Simulation summary

r2SCAN predicts that PaSc2Fe (Pnma) has a ratio of the second-largest to the largest principal plasma energy of 0.96, a total solar absorptance of a smooth, flat surface of 43 %, a daylight transmittance at a film thickness of 200 nm of 0.00 %, a localised surface plasmon Q factor (−ε_1/ε_2) for 555 nm light of 0.00, a reflectance at 555 nm of 52 % and a difference in reflectivity between polarization directions at a wavelength of 555 nm of 4 points.

LDA gives full-Heusler Pd2HfIn (110) a work function Φ of 4.48 eV.

r2SCAN gives Ba2CdAs2 (Cmc21) a magnetic moment per atom of 0.00 Bohr magnetons per atom.

r2SCAN+rVV10 predicts that CaGa6Te10 (C2) has a bulk modulus B_0 of 23 GPa. As measured, CaGa6Te10 (filled beta-Mn type, CaGa6Te10 type, R32) has a bulk modulus of 19.8 GPa (ceramic, 298 K, ultrasonic).

r2SCAN predicts that Mg2GaAsN4 (Pmn21) has a ΔH_f of -0.64 eV atom⁻¹.

anisotropic Eliashberg theory in r2SCAN gives Nb3Au2 (I4/mmm) a r2SCAN superconducting critical temperature from the anisotropic Eliashberg equations of 1.3 K.

r2SCAN predicts that PrPa2O6 (01-12) (P-3m1) has a work function Φ of 2.78 eV.

Boltzmann equation in r2SCAN, with Ge's mass set to 118.7 gives Ca2Ge3O8 (C2/m) (temperature: 300, mass of: Ge, mass: 118.7) a share of κ_lat due to interband phonon tunnelling at 300 K (r2SCAN, Boltzmann equation, mass substitution on one element) of 6.11 %, a four-phonon scattering fraction for heat-carrying modes at 300 K from the Boltzmann transport equation with r2SCAN and an altered atomic mass for one element of 6.6 %, a Λ_50 at 300 K (phonon BTE, r2SCAN, mass of one element changed) of 54.0 nm, an a-axis lattice thermal conductivity κ_lat at 300 K with mass substitution on one element (r2SCAN, phonon BTE) of 6.76 W/(m·K), a r2SCAN lattice thermal conductivity κ_lat in the b direction at 300 K from the Boltzmann transport equation with one element's mass altered of 5.70 W/(m·K) and a c-axis lattice thermal conductivity at 300 K from the Boltzmann transport equation in r2SCAN with the atomic mass of one element altered of 9.05 W/(m·K).

r2SCAN predicts that Ta4MoAs4 (I4/m) has a D_calc of 11.32 g/cm3, an energy above the lowest-energy combination of other phases of -12 meV per atom, a crystal binding energy relative to isolated atoms of 6.01 eV atom⁻¹ and a DOS(E_F) of 0.30 per eV per atom.

HSE06 gives Li4TiO4 (lithium orthotitanate) (Cmcm) a theoretical smallest direct gap of 6.62 eV, a D_calc of 2.61 g/cm3 and an energy above the lowest-energy combination of other phases of -13 meV per atom.

r2SCAN predicts that HgSnS3 (P21/m) has a λ (r2SCAN, 0.1 holes/atom) of 0.47, an Allen–Dynes log-average phonon frequency (0.1 holes/atom, r2SCAN) of 5.1 meV, an anisotropic T_c at a doping of 0.1 holes per atom (r2SCAN) of 0.5 K and a superconducting T_c at 0.1 holes/atom (r2SCAN) of 0.4 K.

HSE06, on the structure from r2SCAN+U predicts that Li8CoO6 (P63cm) has an ion-clamped dielectric constant of 3.26.